DFT (r2SCAN) gives beta-LiAl (space group Fd-3m) (at 5 GPa) a D(E) averaged from about 0.2 eV below to about 0.2 eV above E$_F$ of 0.122 states/eV per atom and a melting point of 1244 K. As measured, LiAl (Fd-3m) at ambient pressure has a melting point of 973 K.